DFT results

Within an independent-particle absorption spectrum (r²SCAN+rVV10, shifted to HSE06's gap), Cs<sub>2</sub>Ge<sub>2</sub>Se<sub>5</sub> (C2/c) is found to have a Δn(589 nm) of 0.046, a refractive index at 589 nm of 2.36 and a calculated energy of the absorption threshold above the fundamental gap of 0.19 eV.
ordered Rb<sub>0.5</sub>Na<sub>0.5</sub>Br<sub>3</sub> (P2/m) was studied in an independent-particle absorption spectrum (r²SCAN, shifted to HSE06's gap), where its Δn(589 nm) equals 0.830, its refractive index at 589 nm equals 2.16 and its calculated energy of the absorption threshold above the fundamental gap equals 0.15 eV.
Ca(N<sub>3</sub>)<sub>2</sub> (Fddd) was studied in an independent-particle absorption spectrum (r²SCAN+rVV10, shifted to HSE06's gap), where its Δn(589 nm) equals 0.736, its refractive index at 589 nm equals 2.00 and its calculated energy of the absorption threshold above the fundamental gap equals 0.50 eV.
Within an independent-particle absorption spectrum (r²SCAN, shifted to HSE06's gap), langasite-type Ba<sub>3</sub>Ga<sub>3</sub>NbSi<sub>2</sub>O<sub>14</sub> is found to have a Δn(589 nm) of 0.042, a refractive index at 589 nm of 1.83 and a calculated energy of the absorption threshold above the fundamental gap of 0.10 eV.
CsBeAs (P6<sub>3</sub>/mmc) was studied in an independent-particle absorption spectrum (r²SCAN+rVV10, shifted to HSE06's gap), where its Δn(589 nm) equals 0.201, its refractive index at 589 nm equals 2.86 and its calculated energy of the absorption threshold above the fundamental gap equals 0.36 eV.
SbOBr (Pcca) was studied in an independent-particle absorption spectrum (r²SCAN, shifted to HSE06's gap), where its Δn(589 nm) equals 0.107, its refractive index at 589 nm equals 2.34 and its calculated energy of the absorption threshold above the fundamental gap equals 0.55 eV.
Zn<sub>2</sub>InGe<sub>2</sub>As<sub>5</sub> (C222<sub>1</sub>) was studied in an independent-particle absorption spectrum (r²SCAN+rVV10, shifted to HSE06's gap), where its Δn(589 nm) equals 0.198, its refractive index at 589 nm equals 4.21 and its calculated energy of the absorption threshold above the fundamental gap equals 0.07 eV.
Mg<sub>4</sub>SbBr<sub>5</sub> (C2/m) was studied in an independent-particle absorption spectrum (r²SCAN+rVV10, shifted to HSE06's gap), where its Δn(589 nm) equals 0.230, its refractive index at 589 nm equals 2.31 and its calculated energy of the absorption threshold above the fundamental gap equals 0.39 eV.
vacancy-ordered double perovskite Rb2TeCl6 (Fm-3m) was studied in an independent-particle absorption spectrum (r²SCAN+rVV10, shifted to HSE06's gap), where its Δn(589 nm) equals 0.000, its refractive index at 589 nm equals 2.10 and its calculated energy of the absorption threshold above the fundamental gap equals 0.28 eV. In experiments on it, the refractive index is 1.867 (powder, at 589 nm, grain immersion in white light).
Within an independent-particle absorption spectrum (r²SCAN+rVV10, shifted to HSE06's gap), Cs<sub>3</sub>BAs<sub>2</sub> (C2/c) is found to have a Δn(589 nm) of 1.018, a refractive index at 589 nm of 2.56 and a calculated energy of the absorption threshold above the fundamental gap of 0.10 eV.
Within an independent-particle absorption spectrum (r²SCAN, shifted to HSE06's gap), SnSbSF<sub>3</sub> (Pm) is found to have a Δn(589 nm) of 0.402, a refractive index at 589 nm of 2.18 and a calculated energy of the absorption threshold above the fundamental gap of 0.18 eV.
Within an independent-particle absorption spectrum (r²SCAN+rVV10, shifted to HSE06's gap), KCuZnS<sub>2</sub> (I-4m2) is found to have a Δn(589 nm) of 0.065, a refractive index at 589 nm of 2.36 and a calculated energy of the absorption threshold above the fundamental gap of 0.09 eV.